HSE03 run on Ir3Pd in R-3m finished: electronic DOS in a window of about ±0.2 eV centered on the Fermi energy = 0.833 states/eV per atom, mean Fermi velocity ⟨v_F⟩ = 6.078 10⁵ m/s
revTPSS run on ordered Sc0.75Al0.25N in R-3m finished: calculated minimum direct energy gap = 1.492 eV
r2SCAN run on ZrRuFeGe in F-43m (remark: without LO-TO splitting) finished: top zone-centre optical mode = 242 1/cm
SCAN+rVV10 run on germanium telluride in Cmcm finished: electronic DOS in a window of about ±0.2 eV centered on the Fermi energy = 0.192 states/eV per atom, mean Fermi velocity ⟨v_F⟩ = 5.679 10⁵ m/s
r2SCAN run on CuZnBi in Cmcm finished: electronic DOS in a window of about ±0.2 eV centered on the Fermi energy = 0.260 states/eV per atom
PET-OMat-S (machine-learned potential) run on SrAlGaS4 in I222 finished: transverse wave speed c_T in a polycrystalline solid = 2.608 km s⁻¹, Debye temperature Θ_D from the average sound velocity = 298.4 K
PBEsol+D3 run on GaAl2As3 in I-4m2, biaxially strained by +2.4% in the (110) plane finished: calculated electronic band gap = 1.09 eV
PBEsol+DMFT run on Sc4HfRu in P4/mmm finished: largest long-lived d-shell local moment in the paramagnetic state = 0.000 μB, largest equal-time local magnetic moment of any d shell = 1.431 μB, quasiparticle mass enhancement 1/Z = 1.003
optB88-vdW run on Ag2AuCu2 in Cm finished: calculated electronic band gap = 0.00 eV
MACE-MPA-0 (machine-learned potential) run on Sn3Si2Ge in Cm finished: average volume per atom = 27.7 Å^3/atom
HSE06 run on WRu5N3 in P3m1 finished: calculated electronic band gap = 0.00 eV
MACE-MPA-0 (machine-learned potential) run on stannite copper zinc germanium selenide in I-42m, biaxially strained by +1% in the (001) plane finished: lowest Γ-point phonon frequency excluding acoustic modes (imaginary reported as negative) = 61.47 1/cm
HSE06 run on ordered Sn0.5Ge3.5C in I-4m2 finished: average volume per atom = 19.1 Å^3/atom
LDA run on Ag5Au in Pmmm finished: electronic DOS in a window of about ±0.4 eV centered on the Fermi energy = 0.263 states/eV per atom
HSEsol run on BaInGa2Ge in Imm2 finished: average volume per atom = 23.8 Å^3/atom
r2SCAN run on LaRhPdAu in Pmmm finished: average volume per atom = 18.8 Å^3/atom
HSE06 run on Ag2CdSiSe4 in Pmn21 finished: enthalpy of formation = -0.49 eV atom⁻¹
r2SCAN run on Hf3ZrCN3 in I4mm, lattice fixed to that of Hf3TiCN3 finished: phonon-induced electrical resistivity parallel to the basal plane at 300 K = 10.09 μΩ·cm, phonon-limited resistivity along the c axis at 300 K = 19.40 μΩ·cm, electron-phonon coupling constant λ = 0.541, electronic mean free path at T = 300 K = 8.500 nm
HSE06 run on Sc4TiO4 in I4/m, lattice fixed to that of Sc4TiN4 finished: calculated electronic band gap = 0.00 eV
PBEsol run on La2Cu2GeSn in P-6m2 (remark: without LO-TO splitting) finished: top zone-centre optical mode = 215 1/cm
HSE12s run on titanium orthosilicate in I-4, (001) biaxial strain, ε_∥ = +3%, ε_⊥ = 0 finished: calculated electronic band gap = 5.81 eV
PBEsol run on Hf2Pd3PtAu2 in C222 finished: electronic DOS in a window of about ±0.4 eV centered on the Fermi energy = 0.291 states/eV per atom, Hill shear modulus = 85.68 GPa, isotropic Young's modulus in the Voigt–Reuss–Hill (VRH) scheme = 225.6 GPa, maximum zone-centre vibrational frequency of the computational cell = 191.3 1/cm, energy relative to the composition-weighted average of HfPd2Au and HfPt2Au in their I4/mmm forms = -6.645 meV per atom, Poisson's ratio (Hill) = 0.316
HSE06+BSE run on CaOF in C2/m finished: E_b^exc of the direct-exciton ground state = 3.695 eV
PBEsol run on TiNiGa in I4mm finished: average volume per atom = 13.3 Å^3/atom; vs lab value: TiNiGa (P-62m): volume = 14.08 Å³/atom (diffraction)
QSGW run on 4H-germanium, -0.8% [11-20] uniaxial strain (remark: doubtful) finished: calculated electronic band gap = 0.69 eV
r2SCAN run on K2AgSb in Cmcm, -1.5% [100] uniaxial strain finished: average volume per atom = 33.9 Å^3/atom; vs lab value: unstrained K2AgSb (C2221): volume = 33.97 Å³/atom (diffraction)
SOGGA run on Mg5ScPd3Zn3 in Imm2 finished: calculated electronic band gap = 0.00 eV
HSE12s+SOC run on ZrTa2Mo6 in P-31m finished: electronic DOS in a window of about ±0.2 eV centered on the Fermi energy = 0.532 states/eV per atom
PBEsol run on Ta2TiRh9 in P-3m1 finished: enthalpy of formation = -0.64 eV atom⁻¹
PBEsol run on NbAu4 in I4/m, -1.6% uniaxial strain along [001] finished: lowest Γ-point phonon frequency excluding acoustic modes (imaginary reported as negative) = 81.14 1/cm
r2SCAN run on Nb2Ta in C2/m, +1% [100] uniaxial strain finished: lowest Γ-point phonon frequency excluding acoustic modes (imaginary reported as negative) = 146.1 1/cm
vdW-DF3-opt1 run on Cs4AgI3 in Cmmm, P = 8 GPa finished: average volume per atom = 36.5 Å^3/atom